Simulation summary

Task: estimate the r2SCAN+U with HSE06's shift result for amorphous Si67La23B5Mg5 oxide (remark: a learned potential made the glass).
Answer: theoretical optical gap E_opt from Tauc extrapolation 6.548 eV and refractive index at 633 nm 1.638

Q: What does r²SCAN give for the Mössbauer signal from 193Ir nuclei in Ir2Ni3Rh2 (C2/m)?
A: The quadrupole splitting ΔE_Q of Ir is -0.60 mm/s, the electric field gradient (EFG) V_zz at iridium nuclei is -3.81 ×10²¹ V/m² and the η_Q(Ir) is 0.33.

Q: What does r2SCAN with spin–orbit coupling give for holes in the valence band of Ag4CdGe2S7 (Cc) (remark: The undoped crystal's own electrons and holes change the coefficient by 10 μV/K or more up to 10¹⁸ per cm³ at 900 K, and the second set's often at heavier doping and lower temperature too. Those values hang on the gap, and on giving electrons and holes the same relaxation time. r2SCAN usually makes a gap too narrow. HSE06 gives these bands a gap of 1.85 eV)?
A: The peak τ-scaled power factor σS²/τ at 900 K is 9.8 ×10¹⁰ W/(m K² s).

Task: estimate the r2SCAN with HSE06 band edges result for the Nb_Zr defect in ZrP2O7 (zirconium diphosphate) (Pnnm) (at the allowed chemical potentials that minimize its formation energy) (remark: The perfect crystal gains by a distortion that a defect or a carrier set off in another calculation, so it is probably unstable at 0 K, and these numbers are for the undistorted form).
Answer: formation energy with the Fermi level at midgap -0.30 eV

Task: estimate the r2SCAN+rVV10 result for the Mössbauer signal from 193Ir nuclei in IrSb5Y10 (Pmc2_1).
Answer: quadrupole splitting ΔE_Q of Ir 1.29 mm/s, electric field gradient (EFG) V_zz at iridium nuclei 7.30 ×10²¹ V/m² and η_Q(Ir) 0.97

Task: estimate the r2SCAN+rVV10 result for monoclinic Ba3As14(010) with a rhombohedral RhF3(10-14) overlayer.
Answer: interface dipole (ID) 2.27 eV

Q: What does r2SCAN with HSE06 band edges give for the HfMo2/InAlAs2(110) interface (remark: this method failed its lab check)?
A: The n-SBH is 0.40 eV and the p-SBH is 0.96 eV.

Task: estimate the r2SCAN+rVV10 with HSE06 band edges result for rhombohedral Bi2Te3(0001) on an orthorhombic ZnGeN2(010) substrate.
Answer: ΔE_v (film relative to the substrate) 0.91 eV and ΔE_c (film relative to the substrate) -2.27 eV

Task: estimate the HSE06 with spin–orbit coupling result for AsCu3O4 (I-42m).
Answer: undoped Seebeck coefficient at room temperature -545 uV/K, undoped Seebeck coefficient at 600 K -281 uV/K and undoped Seebeck coefficient at 900 K -202 uV/K

Q: What does r²SCAN give for AlB4BiGa2O12 (C2)?
A: The hole polaron effective mass is 6.0 m_0.

Task: estimate the r²SCAN result for the Mössbauer signal from 193Ir nuclei in AlIr2NbSr (I-4m2).
Answer: quadrupole splitting ΔE_Q of Ir 3.06 mm/s, electric field gradient (EFG) V_zz at iridium nuclei 17.4 ×10²¹ V/m² and η_Q(Ir) 0.94

Task: estimate the r²SCAN result for IrNi5 (C2/m).
Answer: electric field gradient (EFG) V_zz at iridium nuclei -2.39 ×10²¹ V/m², η_Q(Ir) 0.10, unsigned quadrupole coupling constant (QCC) of Ir 47.1 MHz and Ir NQR frequency ν_NQR (highest line) 23.6 MHz

Q: What does PBEsol give for rock-salt SmS (Fm-3m) (4f electrons in the valence)?
A: The volume per atom is 23.1 Å^3/atom.
In the lab, it shows a volume of 23.15 Å³/atom (diffraction).

Task: estimate the r²SCAN result for CoIr2Ga3 (P4/mmm).
Answer: electric field gradient (EFG) V_zz at iridium nuclei 2.68 ×10²¹ V/m² and η_Q(Ir) 0.00

Q: What does r2SCAN with spin–orbit coupling give for InTe (indium monotelluride) (R-3m) (remark: The undoped crystal's own electrons and holes change the coefficient by 10 μV/K or more up to 10¹⁸ per cm³ at 600 K and up to 10¹⁹ at 900 K, and the second set's often at heavier doping and lower temperature too. Those values hang on the gap, and on giving electrons and holes the same relaxation time. r2SCAN usually makes a gap too narrow. HSE06 gives these bands a gap of 0.84 eV)?
A: The undoped Seebeck coefficient at 600 K is -33 uV/K.

Task: estimate the r2SCAN with spin–orbit coupling result for Cl2F2In2Mn (C2/m).
Answer: MAE/V 0.099 MJ/m³ and magnetic anisotropy ΔE 0.092 meV per magnetic atom

Task: estimate the r2SCAN+rVV10 result for C6H18CoHgN4S5Sb2 (P-1).
Answer: electric field gradient (EFG) V_zz at mercury nuclei 29.6 ×10²¹ V/m², η_Q(Hg) 0.52, unsigned quadrupole coupling constant (QCC) of Hg 277 MHz and Hg NQR frequency ν_NQR (highest line) 145 MHz

Q: What does r²SCAN give for the Mössbauer signal from 197Au nuclei in Ag2Au2Ba (I4/mmm)?
A: The quadrupole splitting ΔE_Q of Au is -3.02 mm/s, the electric field gradient (EFG) V_zz at gold nuclei is -28.4 ×10²¹ V/m² and the η_Q(Au) is 0.00.

Task: estimate the r2SCAN+rVV10 with HSE06 band edges result for cubic PbSe(100) on a trigonal BaMg2As2(10-11) substrate (remark: this method missed its lab check).
Answer: ΔE_c (film relative to the substrate) -1.12 eV

Task: estimate the r²SCAN result for AgS2Y4 (Cmcm).
Answer: electron population outside the atomic regions per formula unit 0.17

Q: What does r²SCAN give for Cu3F8Zn (P1)?
A: The m_e* at 2° from the (100) plane normal is 12 m_0 and the effective mass of electrons at an angle of 8° to the normal of the ab plane is 26 m_0.

Task: estimate the r²SCAN result for the 197Au Mössbauer spectrum of Ca3Ag2AuIn3 (P-62m).
Answer: quadrupole splitting ΔE_Q of Au 0.21 mm/s, electric field gradient (EFG) V_zz at gold nuclei 2.00 ×10²¹ V/m² and η_Q(Au) 0.00

Q: What does r2SCAN with spin–orbit coupling give for Mn(CO3)2 (R-3)?
A: The μ_orb of Mn (spins ∥ c) is -0.013 μB and the orbital magnetic moment of manganese with spins along the a axis is -0.014 μB.

Q: What does r²SCAN give for Ga2IrLa2 (C2/m)?
A: The electric field gradient (EFG) V_zz at iridium nuclei is -36.9 ×10²¹ V/m², the η_Q(Ir) is 0.68, the unsigned quadrupole coupling constant (QCC) of Ir is 728 MHz and the Ir NQR frequency ν_NQR (highest line) is 391 MHz.

Q: What does r²SCAN give for RbFeOsP2 (I-4m2)?
A: The electric field gradient (EFG) V_zz at iron nuclei is -0.30 ×10²¹ V/m² and the η_Q(Fe) is 0.07.

Task: estimate the r2SCAN with spin–orbit coupling result for mobile electrons in FH3KO4P (P2_1/c).
Answer: thermoelectric power (TEP) at 900 K with doping of 1e+20 per cubic centimetre -172 uV/K

Q: What does r2SCAN+rVV10 give for In2MnS2Se2 (C2)?
A: The Mn rms displacement from equilibrium along a, ⟨u_a²⟩^(1/2), at 298 K is 0.118 Å, the rms displacement of Mn along the b axis at 298 K is 0.133 Å, the rms thermal displacement of Mn atoms parallel to c at 298 K is 0.126 Å, the In rms displacement from equilibrium along a, ⟨u_a²⟩^(1/2), at 298 K is 0.119 Å, the rms displacement of In along the b axis at 298 K is 0.117 Å and the rms thermal displacement of In atoms parallel to c at 298 K is 0.123 Å.

Q: What does r²SCAN give for the Mössbauer signal from 193Ir nuclei in IrLi6O6 (R-3)?
A: The quadrupole splitting ΔE_Q of Ir is 0.09 mm/s, the electric field gradient (EFG) V_zz at iridium nuclei is 0.59 ×10²¹ V/m² and the η_Q(Ir) is 0.00.

Task: estimate the HSE06 with spin–orbit coupling result for ordered Ca2Ge0.5Si0.5 (R-3m).
Answer: undoped conductivity σ along lattice vector a divided by scattering time τ at 600 K 0.0022 ×10¹⁸ per Ω m s, undoped conductivity σ along lattice vector a divided by scattering time τ at 900 K 0.089 ×10¹⁸ per Ω m s, intrinsic c-axis conductivity normalised by the relaxation time τ at 600 K 0.0022 ×10¹⁸ per Ω m s and intrinsic c-axis conductivity normalised by the relaxation time τ at 900 K 0.088 ×10¹⁸ per Ω m s

Q: What does r2SCAN with HSE06 band edges give for Nb on Ti's site in CaTiSiO5 (C2/c) (in the growth that favours it most) (remark: further charges may be stable)?
A: The formation energy with the Fermi level at midgap is -1.56 eV.

Task: estimate the HSE06 with spin–orbit coupling result for holes in Cu2MgSn3S8 (R-3m).
Answer: thermoelectric power (TEP) at room temperature with doping of 1e+18 per cubic centimetre 679 uV/K, thermoelectric power (TEP) at room temperature with doping of 1e+19 per cubic centimetre 481 uV/K, thermoelectric power (TEP) at room temperature with doping of 1e+20 per cubic centimetre 287 uV/K and thermoelectric power (TEP) at room temperature with doping of 1e+21 per cubic centimetre 113 uV/K

Q: What does r²SCAN give for the (Cl_O–Hf_Al) defect complex in α-aluminum oxide (R-3c)?
A: The ε(+2/+1) − E_v is 5.25 eV.